DFT results

MACE-MPA-0 (machine-learned potential) run on TaMo2Co8Ni in Pmm2, orthorhombic finished: lowest zone-center optical phonon frequency (negative if imaginary) = 95.84 1/cm
PET-OMat-S (machine-learned potential) run on Sc2TiS4Cl2 in I4/mmm, tetragonal finished: lowest zone-center optical phonon frequency (negative if imaginary) = -51.64 1/cm
SevenNet-0 (machine-learned potential) run on GaPO4 in I-4 finished: lowest zone-center optical phonon frequency (negative if imaginary) = 123.2 1/cm
PBE run on Ge3Si in P-4m2 finished: lowest zone-center optical phonon frequency (negative if imaginary) = 85.99 1/cm
SevenNet-0 (machine-learned potential) run on Co4GeP in P-6m2, hexagonal finished: lowest zone-center optical phonon frequency (negative if imaginary) = -158.1 1/cm
PET-MAD-S 1.6 (machine-learned potential) run on MoSiC2 in P3m1 finished: lowest zone-center optical phonon frequency (negative if imaginary) = 163.1 1/cm
PBE run on tetragonal perovskite strontium zirconium oxide finished: lowest zone-center optical phonon frequency (negative if imaginary) = -88.08 1/cm, relative permittivity ε_r (electronic contribution, averaged over directions) = 4.616, static refractive index n(0) averaged over directions = 2.148, n_e − n_o = 0.031
MACE-MPA-0 (machine-learned potential) run on HfWO5 in C2 finished: lowest zone-center optical phonon frequency (negative if imaginary) = 71.98 1/cm
PBE run on ordered Sn0.125Si0.375Ge0.5 in Amm2, orthorhombic, -1% biaxial strain in the (001) plane finished: lowest zone-center optical phonon frequency (negative if imaginary) = 40.03 1/cm
PBE+D3 run on LiAgH2 in R-3m, rhombohedral finished: lowest zone-center optical phonon frequency (negative if imaginary) = 172.1 1/cm
PET-OMat-S (machine-learned potential) run on Mn2Ag4GaPb in R-3m finished: lowest zone-center optical phonon frequency (negative if imaginary) = 34.25 1/cm
MACE-MPA-0 (machine-learned potential) run on TaVMo in P3m1 finished: lowest zone-center optical phonon frequency (negative if imaginary) = 150.8 1/cm
PBEsol run on GaP (gallium(III) phosphide) in R-3m, rhombohedral, +1.5% biaxial strain in the (0001) plane finished: lowest zone-center optical phonon frequency (negative if imaginary) = 68.26 1/cm
PBE run on ordered Mg0.5Zn0.5Se in P3m1, trigonal finished: lowest zone-center optical phonon frequency (negative if imaginary) = 38.40 1/cm
MACE-MPA-0 (machine-learned potential) run on Pd3Ni3Cd2N2 in P4mm, tetragonal (remark: doubtful: it relaxed to a cell whose proportions differ from the given one's by over 8%) finished: lowest zone-center optical phonon frequency (negative if imaginary) = 48.37 1/cm
PBEsol run on Cd3ZnSeTe3 in R3m finished: lowest zone-center optical phonon frequency (negative if imaginary) = 23.29 1/cm
MACE-MPA-0+D3(BJ) (machine-learned potential) run on ordered BaSe0.5S0.5 in P4/mmm, tetragonal, +3.6% biaxial strain in the (001) plane, other dimensions held finished: lowest zone-center optical phonon frequency (negative if imaginary) = 53.87 1/cm
LDA run on PbFCl in F-43m finished: lowest zone-center optical phonon frequency (negative if imaginary) = 56.01 1/cm, relative permittivity ε_r (electronic contribution, averaged over directions) = 4.213, static refractive index n(0) averaged over directions = 2.053, n_e − n_o = 0.000 [experimental value: PbFCl (matlockite, P4/nmm): refractive index = 2.1 (at 589 nm)]
PBE run on Li2PdO2 in Immm, orthorhombic, +3% biaxial strain in the (100) plane, other dimensions held finished: lowest zone-center optical phonon frequency (negative if imaginary) = 195.3 1/cm, relative permittivity ε_r (electronic contribution, averaged over directions) = 5.246
LAK run on cubic aluminium arsenide, -2% biaxial strain in the (001) plane finished: lowest zone-center optical phonon frequency (negative if imaginary) = 370.4 1/cm
SevenNet-l3i5+D3(BJ) (machine-learned potential) run on ordered In0.75Ga0.25Te0.5Se0.5 in P3m1, trigonal finished: lowest zone-center optical phonon frequency (negative if imaginary) = 14.45 1/cm
LDA run on BiInGa2O6 in P-3m1, trigonal finished: lowest zone-center optical phonon frequency (negative if imaginary) = 61.80 1/cm
PBEsol run on cubic caesium antimonide finished: lowest zone-center optical phonon frequency (negative if imaginary) = 40.20 1/cm, n_e − n_o = 0.000
MACE-MPA-0 (machine-learned potential) run on Heusler TiAlRu2 in Fm-3m finished: lowest zone-center optical phonon frequency (negative if imaginary) = 199.6 1/cm
SevenNet-l3i5 (machine-learned potential) run on Ba3ZrSn2O9 in P4/mmm, tetragonal finished: lowest zone-center optical phonon frequency (negative if imaginary) = 72.24 1/cm
PBE run on GaAl5N6 in P31m finished: lowest zone-center optical phonon frequency (negative if imaginary) = 202.4 1/cm, relative permittivity ε_r (electronic contribution, averaged over directions) = 4.739, static refractive index n(0) averaged over directions = 2.177, n_e − n_o = 0.046
PBE+D3 run on K4HF3 in P4/mmm, tetragonal (remark: doubtful) finished: lowest zone-center optical phonon frequency (negative if imaginary) = 73.25 1/cm
PBEsol run on CaCN2 (calcium carbodiimide) in R-3m, rhombohedral, +0.5% biaxial strain in the (0001) plane finished: lowest zone-center optical phonon frequency (negative if imaginary) = 247.1 1/cm, relative permittivity ε_r (electronic contribution, averaged over directions) = 3.433, static refractive index n(0) averaged over directions = 1.853
BLYP run on wurtzite AlP in P63mc finished: lowest zone-center optical phonon frequency (negative if imaginary) = 116.5 1/cm
PBE run on fluorite CdF2 in Fm-3m, +1% biaxial strain in the (111) plane finished: lowest zone-center optical phonon frequency (negative if imaginary) = 188.5 1/cm, relative permittivity ε_r (electronic contribution, averaged over directions) = 2.819, static refractive index n(0) averaged over directions = 1.679, n_e − n_o = 0.003 [experimental value: unstrained CdF2 (Fm-3m): refractive index = 1.5726 (at 632.8 nm); unstrained CdF2 (fluorite, Fm-3m): electronic permittivity = 2.4 (80 K)]
PBE run on AlPb2TaO6 in Amm2, orthorhombic finished: lowest zone-center optical phonon frequency (negative if imaginary) = 26.76 1/cm
rigid-ion Morse (force field) run on CaMnSnO4 in Imma, orthorhombic finished: lowest zone-center optical phonon frequency (negative if imaginary) = 103.0 1/cm